Computed values

compound & space group & system & method & remark & result & observed \\
\hline
Sc₄Mg₅ & I4/mmm & - & r2SCAN & - & enthalpy of formation -0.04 eV/atom & - \\
Sn₃Mg₄(1 1 0) slab & Immm & 7.9 Å film & r²SCAN+D3(BJ) & doubtful: it includes the strain energy of another functional's geometry & surface formation energy 0.62 J/m² & - \\
RhCoCu2Al6 & P3m1 & Hg substituting for Al (next to 6 Al, 1 Co, 1 Cu and 3 Rh), 1 in 18 & optPBE-vdW & - & near-Fermi-level density of states (DOS, window half-width ≈ 0.4 eV) 0.382 states/eV per atom & - \\
ordered Mg₀.₇₅Zn₀.₂₅S & P4̄3m & - & r2SCAN & - & a 5.594 Å & - \\
NiNbZrP & P2₁/m & - & HISS & - & near-Fermi-level density of states (DOS, window half-width ≈ 0.2 eV) 0.540 states/eV per atom & - \\
ordered Mg₀.₁₂₅Zn₀.₈₇₅O & C2 & neutral vacant oxygen site (Va(O)) (site 4 of 4), 32-atom cell, from the pure elements & r2SCAN & - & energy of formation 4.57 eV & - \\
ZnCuPtTa(1 1 0) slab & F4̄3m & 17.4 Å film & r2SCAN & - & average distance from each atom to its closest neighbor 2.581 Å; slab thickness between the outermost nuclei 16.33 Å; closest atom–atom distance 2.490 Å & - \\
ordered NbAs₀.₅P₀.₅(0 1 0) slab & Imm2 & 10.2 Å film & rMS-RPBEl & - & work function φ 4.44 eV & - \\
Mo₄W₃Ta₂(112̄0) slab & P3̄m1 & 4.5 Å film & r²SCAN+SOC & - & work function φ 4.51 eV & - \\
In₃Sn₂Mg₁₉ & P1 & middle pair & r²SCAN+D3(BJ) & doubtful: the reference from which the result counts may be unsound & pairwise interaction energy ΔE_int (positive = repulsive) -0.003 eV & - \\
Ta2NbWSi8 & P2/m & Hf substituting for Ta (site 2 of 2), 1 in 8 & OFR2 & doubtful & near-Fermi-level density of states (DOS, window half-width ≈ 0.4 eV) 0.261 states/eV per atom & - \\
rutile GeO2 & P42/mnm & Ru substituting for Ge, 1 in 16 & PBEsol & - & ΔE_sub 2.48 eV & - \\
Ga2Al2AsSb3 & Cm & (010) surface, 10.7 Å film & r2SCAN & - & ionisation energy 4.99 eV & - \\
CdZn5O6 & Cm & neutral Zn vacancy (site 2 of 5), 24-atom cell & r2SCAN & - & total magnetization of the cell 1.981 μ_B; largest atomic spin magnetic moment 0.376 μ_B & - \\
NbTlOF₄ & C2 & - & PBEsol & - & hole effective mass (harmonic mean over directions) 1.375 m_0 & - \\
Ni₂VTe₃ & P2₁/m & sheet, 1 layer & rVV10 & - & work function φ 4.70 eV & - \\
PdCo₃Ti₄ & C2/m & - & PBEsol & - & volume per atom 13.4 Å³ per atom & - \\
CdAg₂GeTe₄ & I4̄2m & gallium replacing germanium (Ga(Ge)), 1 in 4 & HSE06 & - & computed gap between the highest occupied and lowest unoccupied levels 0.000 eV & - \\
BeMg₃C₂ & Pn3̄m & - & SG4 & - & volume per atom 11.7 Å³ per atom & - \\
Y2Sc5InN8 & C2/m & neutral Sc vacancy (site 3 of 3), 32-atom cell & HSE06 & doubtful: the moment doesn't fit the electron count, so bands are partly filled on this k-mesh & total magnetization of the cell 2 μ_B; largest atomic spin magnetic moment 0.488 μ_B & - \\
Ni₃PdPtFe₅(1 1 0) slab & P4mm & 3.7 Å film & HSE06 & - & magnetic moment per atom 1.95 Bohr magnetons per atom & - \\
ordered Y₃GaSe₄.₅S₁.₅ & P1 & - & HSE06 & - & volume per atom 25.2 Å³ per atom & - \\
Cu₂Sr₅O₈ & I4/mmm & barium replacing strontium (Ba(Sr)) (site 2 of 2), 1 in 15 & rev-vdW-DF2 & doubtful: it includes the strain energy of another functional's geometry & ΔE_sub 0.56 eV & - \\
gallium(III) antimonide (GaSb) & R3̄m & (101̄1) surface, 11.1 Å film & r²SCAN+SOC & - & near-Fermi-level density of states (DOS, window half-width ≈ 0.2 eV) 0.399 states/eV per atom & - \\
AlGa₂Zr₆(101̄0) slab & P6̄2m & 6.5 Å film & r2SCAN & - & average distance from each atom to its closest neighbor 2.807 Å; slab thickness between the outermost nuclei 4.633 Å; closest atom–atom distance 2.775 Å & - \\
ordered Hf₁.₅Zr₀.₅Ni₃ & Cm & - & PET-OMat-S (machine-learned potential) & - & incompressibility 157 GPa & - \\
In₂BSb₃ & I4̄m2 & selenium replacing antimony (Se(Sb)) (next to 2 B), 1 in 15 & PBEsol & doubtful: a missing or small moment may come from starting with too little spin, or none & near-Fermi-level density of states (DOS, window half-width ≈ 0.4 eV) 0.175 states/eV per atom & - \\
IrLu₆O₁₂ & R3̄ & - & HISS & - & volume per atom 12.7 Å³ per atom & - \\
2H-gallium(III) phosphide & - & - & LDA & - & computed widest band gap in the vicinity of the Fermi level 1.187 eV; computed gap between the highest occupied and lowest unoccupied levels 1.187 eV & GaP (P63mc): band gap = 2.19 eV (nanostructure, film, 10 K, photoluminescence excitation) \\
Al₂NP & Pmn2₁ & - & r2SCAN & - & volume per atom 14.6 Å³ per atom & - \\
strontium zincate (SrZnO₂) & Cmcm & - & PBEsol & doubtful & hole effective mass (harmonic mean over directions) 1.084 m_0 & - \\
Pt₅MnP & P4/mmm & neutral nitrogen interstitial (Nᵢ), 28-atom cell, from the pure elements & PET-OMat-S (machine-learned potential) & - & energy of formation 2.46 eV & - \\